DFT results

Q: What does r2SCAN+rVV10 give for MoSSe in P-6m2 (+6.75% shear strain between [11-20] and [1-100])?
A: The electron band mass is 0.60 m₀.

Q: What does GGA-PBEsol give for monoclinic HfO2 in #14 (-1% axial strain in the [001] direction)?
A: The cell volume per atom is 11.2 A^3/atom.
Experiment gives unstrained HfO2 (P21/c) a volume of 11.53 Å³/atom (diffraction).